Within PBEsol, tetragonal CuSiSr (space group P4/nmm, No. 129) is found to have a phonon-limited basal-plane resistivity at 300 K of 19.80 μΩ cm, a phonon-induced electrical resistivity in the c direction at 300 K of 137.8 μΩ cm, an electron-phonon coupling constant λ of 0.397 and an electronic MFP λe (T = 300 K) of 6.470 nm.

Within PBEsol, Y4N3 (space group I4/mmm) is found to have a phonon-limited basal-plane resistivity at 300 K of 20.32 μΩ cm, a phonon-induced electrical resistivity in the c direction at 300 K of 34.94 μΩ cm, an electron-phonon coupling constant λ of 0.298 and an electronic MFP λe (T = 300 K) of 8.676 nm.

Within r2SCAN, trigonal AlIr (space group P3m1, No. 156) (on the lattice of NiAl) is found to have a phonon-limited basal-plane resistivity at 300 K of 10.62 μΩ cm, a phonon-induced electrical resistivity in the c direction at 300 K of 21.43 μΩ cm, an electron-phonon coupling constant λ of 0.354 and an electronic MFP λe (T = 300 K) of 8.132 nm.

Hf2CN (space group P63/mmc) was studied in r2SCAN, where its phonon-limited basal-plane resistivity at 300 K equals 38.20 μΩ cm, its phonon-induced electrical resistivity in the c direction at 300 K equals 32.34 μΩ cm, its electron-phonon coupling constant λ equals 0.762 and its electronic MFP λe (T = 300 K) equals 3.579 nm.

Within r2SCAN, hexagonal C₂Hf₄PSi (space group P6̄m2, No. 187) is found to have a phonon-limited basal-plane resistivity at 300 K of 27.49 μΩ cm, a phonon-induced electrical resistivity in the c direction at 300 K of 109.6 μΩ cm, an electron-phonon coupling constant λ of 0.396 and an electronic MFP λe (T = 300 K) of 6.017 nm.

AuPd4In (space group P3m1) was studied in r2SCAN, where its phonon-limited basal-plane resistivity at 300 K equals 17.70 μΩ cm, its phonon-induced electrical resistivity in the c direction at 300 K equals 26.31 μΩ cm, its electron-phonon coupling constant λ equals 0.343 and its electronic MFP λe (T = 300 K) equals 7.290 nm.

Lu3Ag2Al (space group P-3m1) (on the lattice of Y3Ag2Al) was studied in PBEsol, where its phonon-limited basal-plane resistivity at 300 K equals 42.68 μΩ cm, its phonon-induced electrical resistivity in the c direction at 300 K equals 57.30 μΩ cm, its electron-phonon coupling constant λ equals 0.501 and its electronic MFP λe (T = 300 K) equals 3.837 nm.

hexagonal CuNi₆Ta (space group P6̄m2, No. 187) was studied in r2SCAN, where its phonon-limited basal-plane resistivity at 300 K equals 25.41 μΩ cm, its phonon-induced electrical resistivity in the c direction at 300 K equals 27.26 μΩ cm, its electron-phonon coupling constant λ equals 0.119 and its electronic MFP λe (T = 300 K) equals 10.22 nm.

Within PBEsol, TaNbSi3C5 (space group P3m1) (at 4.5 GPa) is found to have a phonon-limited basal-plane resistivity at 300 K of 108.7 μΩ cm, a phonon-induced electrical resistivity in the c direction at 300 K of 415.0 μΩ cm, an electron-phonon coupling constant λ of 0.967 and an electronic MFP λe (T = 300 K) of 1.879 nm.

rock salt hafnium(III) nitride (-1% biaxial strain in the (111) plane) was studied in PBEsol, where its phonon-limited basal-plane resistivity at 300 K equals 10.62 μΩ cm, its phonon-induced electrical resistivity in the c direction at 300 K equals 10.53 μΩ cm, its electron-phonon coupling constant λ equals 0.692 and its electronic MFP λe (T = 300 K) equals 6.351 nm. Experiment gives unstrained HfN (Fm-3m) a resistivity of 33 μΩ cm (295 K, handbook value). Experiment gives unstrained HfN (rock-salt, Fm-3m) a resistivity of 33 μΩ cm (bulk, approximate).

Within r2SCAN, Ca2CuZn6 (space group P-3m1) is found to have a phonon-limited basal-plane resistivity at 300 K of 25.94 μΩ cm, a phonon-induced electrical resistivity in the c direction at 300 K of 29.51 μΩ cm, an electron-phonon coupling constant λ of 0.738 and an electronic MFP λe (T = 300 K) of 4.964 nm.

NbAl (space group P4/nmm) was studied in PBEsol, where its phonon-limited basal-plane resistivity at 300 K equals 27.61 μΩ cm, its phonon-induced electrical resistivity in the c direction at 300 K equals 45.71 μΩ cm, its electron-phonon coupling constant λ equals 0.634 and its electronic MFP λe (T = 300 K) equals 3.353 nm.

tetragonal BaGe₃Pd (space group I4mm, No. 107) was studied in r2SCAN, where its phonon-limited basal-plane resistivity at 300 K equals 18.39 μΩ cm, its phonon-induced electrical resistivity in the c direction at 300 K equals 34.81 μΩ cm, its electron-phonon coupling constant λ equals 0.472 and its electronic MFP λe (T = 300 K) equals 7.928 nm.

NiRu2Al3 (space group P-3m1) was studied in PBEsol, where its phonon-limited basal-plane resistivity at 300 K equals 3.653 μΩ cm, its phonon-induced electrical resistivity in the c direction at 300 K equals 4.200 μΩ cm, its electron-phonon coupling constant λ equals 0.088 and its electronic MFP λe (T = 300 K) equals 39.79 nm.

hexagonal AsHf₄N₂S (space group P6̄m2, No. 187) was studied in r2SCAN, where its phonon-limited basal-plane resistivity at 300 K equals 31.75 μΩ cm, its phonon-induced electrical resistivity in the c direction at 300 K equals 59.44 μΩ cm, its electron-phonon coupling constant λ equals 0.677 and its electronic MFP λe (T = 300 K) equals 4.317 nm.

CaPtAl (space group P4/nmm) was studied in r2SCAN, where its phonon-limited basal-plane resistivity at 300 K equals 11.32 μΩ cm, its phonon-induced electrical resistivity in the c direction at 300 K equals 57.44 μΩ cm, its electron-phonon coupling constant λ equals 0.371 and its electronic MFP λe (T = 300 K) equals 8.242 nm.

Zr2InMg (space group P4/mmm) was studied in r2SCAN, where its phonon-limited basal-plane resistivity at 300 K equals 26.10 μΩ cm, its phonon-induced electrical resistivity in the c direction at 300 K equals 71.79 μΩ cm, its electron-phonon coupling constant λ equals 0.498 and its electronic MFP λe (T = 300 K) equals 4.670 nm.

trigonal N₄Sc₂Ti₃ (space group P3̄m1, No. 164) (on the lattice of Sc2Hf3N4) was studied in r2SCAN, where its phonon-limited basal-plane resistivity at 300 K equals 80.61 μΩ cm, its phonon-induced electrical resistivity in the c direction at 300 K equals 62.65 μΩ cm, its electron-phonon coupling constant λ equals 0.573 and its electronic MFP λe (T = 300 K) equals 2.571 nm.

Within r2SCAN, palladium (Pd) (-1.5% biaxial strain in the (111) plane) is found to have a phonon-limited basal-plane resistivity at 300 K of 8.195 μΩ cm, a phonon-induced electrical resistivity in the c direction at 300 K of 9.214 μΩ cm, an electron-phonon coupling constant λ of 0.378 and an electronic MFP λe (T = 300 K) of 8.262 nm. In the lab, unstrained Pd (Fm-3m) shows a resistivity of 10.8 μΩ cm (bulk value) and a resistivity of 10.8 μΩ cm (293 K).

Within PBEsol, bcc elemental tantalum (-1.5% biaxial strain in the (111) plane) is found to have a phonon-limited basal-plane resistivity at 300 K of 12.55 μΩ cm, a phonon-induced electrical resistivity in the c direction at 300 K of 12.43 μΩ cm, an electron-phonon coupling constant λ of 0.974 and an electronic MFP λe (T = 300 K) of 3.628 nm. Experiment gives unstrained Ta (Im-3m) a resistivity of 12.6 μΩ cm (273 K), a resistivity of 12.45 μΩ cm (293 K) and an electron–phonon coupling constant of 0.73 (tunnelling).

Within r2SCAN, tetragonal AgAl₆Ba (space group P4/mmm, No. 123) is found to have a phonon-limited basal-plane resistivity at 300 K of 15.91 μΩ cm, a phonon-induced electrical resistivity in the c direction at 300 K of 42.75 μΩ cm, an electron-phonon coupling constant λ of 0.363 and an electronic MFP λe (T = 300 K) of 11.10 nm.

Within r2SCAN, hexagonal Cu₂Si (space group P6̄2m, No. 189) is found to have a phonon-limited basal-plane resistivity at 300 K of 15.07 μΩ cm, a phonon-induced electrical resistivity in the c direction at 300 K of 16.62 μΩ cm, an electron-phonon coupling constant λ of 0.312 and an electronic MFP λe (T = 300 K) of 12.30 nm.

Within r2SCAN, tetragonal In₂Pd (space group I4/mcm, No. 140) is found to have a phonon-limited basal-plane resistivity at 300 K of 13.55 μΩ cm, a phonon-induced electrical resistivity in the c direction at 300 K of 20.35 μΩ cm, an electron-phonon coupling constant λ of 0.632 and an electronic MFP λe (T = 300 K) of 8.621 nm.

Within r2SCAN, tetragonal MgRh₂Zn (space group P4/mmm, No. 123) is found to have a phonon-limited basal-plane resistivity at 300 K of 5.625 μΩ cm, a phonon-induced electrical resistivity in the c direction at 300 K of 6.666 μΩ cm, an electron-phonon coupling constant λ of 0.227 and an electronic MFP λe (T = 300 K) of 14.52 nm.

BaCaCuAl (space group R3m) was studied in r2SCAN, where its phonon-limited basal-plane resistivity at 300 K equals 61.62 μΩ cm, its phonon-induced electrical resistivity in the c direction at 300 K equals 86.60 μΩ cm, its electron-phonon coupling constant λ equals 0.499 and its electronic MFP λe (T = 300 K) equals 4.712 nm.

Within r2SCAN, tetragonal SiTi₃Zn₂ (space group P4/mmm, No. 123) (on the lattice of Ti3Zn2Ga) is found to have a phonon-limited basal-plane resistivity at 300 K of 30.21 μΩ cm, a phonon-induced electrical resistivity in the c direction at 300 K of 88.52 μΩ cm, an electron-phonon coupling constant λ of 0.580 and an electronic MFP λe (T = 300 K) of 3.101 nm.

YMgB4 (space group P6/mmm) (1 + 1 superlattice) was studied in r2SCAN, where its phonon-limited basal-plane resistivity at 300 K equals 27.06 μΩ cm, its phonon-induced electrical resistivity in the c direction at 300 K equals 50.33 μΩ cm, its electron-phonon coupling constant λ equals 0.572 and its electronic MFP λe (T = 300 K) equals 6.136 nm.

tetragonal Mg₂Pd (space group I4/mcm, No. 140) was studied in r2SCAN, where its phonon-limited basal-plane resistivity at 300 K equals 7.478 μΩ cm, its phonon-induced electrical resistivity in the c direction at 300 K equals 15.24 μΩ cm, its electron-phonon coupling constant λ equals 0.184 and its electronic MFP λe (T = 300 K) equals 20.81 nm.

HfZrMoAu (space group P4mm) (on the lattice of HfZrMoRh) was studied in PBEsol, where its phonon-limited basal-plane resistivity at 300 K equals 24.54 μΩ cm, its phonon-induced electrical resistivity in the c direction at 300 K equals 19.20 μΩ cm, its electron-phonon coupling constant λ equals 0.510 and its electronic MFP λe (T = 300 K) equals 4.869 nm.

tetragonal Ag₂Cu₂In₂TiZr (space group P4̄m2, No. 115) was studied in r2SCAN, where its phonon-limited basal-plane resistivity at 300 K equals 25.63 μΩ cm, its phonon-induced electrical resistivity in the c direction at 300 K equals 23.99 μΩ cm, its electron-phonon coupling constant λ equals 0.355 and its electronic MFP λe (T = 300 K) equals 5.825 nm.

Within r2SCAN, tetragonal CuTi₂W (space group P4/mmm, No. 123) (on the lattice of Ti2WAl) is found to have a phonon-limited basal-plane resistivity at 300 K of 37.68 μΩ cm, a phonon-induced electrical resistivity in the c direction at 300 K of 38.20 μΩ cm, an electron-phonon coupling constant λ of 0.692 and an electronic MFP λe (T = 300 K) of 2.708 nm.

hexagonal AlC₂GaTa₄ (space group P6̄m2, No. 187) was studied in r2SCAN, where its phonon-limited basal-plane resistivity at 300 K equals 11.65 μΩ cm, its phonon-induced electrical resistivity in the c direction at 300 K equals 64.97 μΩ cm, its electron-phonon coupling constant λ equals 0.361 and its electronic MFP λe (T = 300 K) equals 8.871 nm.